Calculated properties

Nb (space group Im-3m)
functional: BLYP
electronic density of states near the Fermi level (within about 0.2 eV): 1.691 states/eV per atom
mean magnitude of the group velocity on the Fermi surface: 5.132 10⁵ m/s
Drude plasma energy ħω_p averaged over directions: 8.889 eV
orientationally averaged ρλ figure of merit: 3.988 10⁻¹⁶ Ω m²
expt.: plasma energy 7.21 eV (from infrared Drude fit, optical), product of resistivity and mean free path 3.72 10⁻¹⁶ Ω m² (the material constant of Mayadas et al.)

Cu2GaPSe4 (space group I-42m)
functional: r²SCAN
electronic density of states near the Fermi level (within about 0.2 eV): 0.195 states/eV per atom

Ti2VCN2 (space group Cm)
functional: BLYP
electronic density of states near the Fermi level (within about 0.2 eV): 0.794 states/eV per atom
maximum local spin moment: 0.004 μB

SrAg2GaAl (space group Imm2), at the lattice parameters of SrAg2GaSn
functional: r²SCAN+D3(BJ)
electronic density of states near the Fermi level (within about 0.2 eV): 0.435 states/eV per atom

β-TiCu3, -1% [100] uniaxial strain
functional: SG4
electronic density of states near the Fermi level (within about 0.2 eV): 0.654 states/eV per atom
E_strain: 1.038 meV per atom
uniaxial stress (tension positive): -2.501 GPa

Rh5Al3 (space group Cmmm)
functional: r²SCAN
electronic density of states near the Fermi level (within about 0.2 eV): 0.533 states/eV per atom

CuInBi (space group P63mc)
functional: MS-B86bl
electronic density of states near the Fermi level (within about 0.2 eV): 0.448 states/eV per atom

SrRuP (space group P4/nmm)
functional: SCAN
electronic density of states near the Fermi level (within about 0.2 eV): 0.515 states/eV per atom